Computed values

GW (G0W0 from HSE06) predicts that Rb3Sn2HO3 in P-3m1 (start: HSE06) has a calculated band gap Eg of 3.73 eV. Measurements on Ba2BiTaO6 (R-3) find a band gap of 3.2 eV (film, 40 nm, optical absorption). DD-r2SCANH with spin-orbit coupling predicts that rhombohedral double perovskite Ba2BiTaO6 has a calculated band gap Eg of 3.55 eV. r2SCAN gives monoclinic YIr2P2 in No. 5 a calculated band gap Eg of 0.00 eV. r2SCAN+U predicts that monoclinic Na6Ni3Sn7O20 in No. 6 has a calculated band gap Eg of 0.67 eV.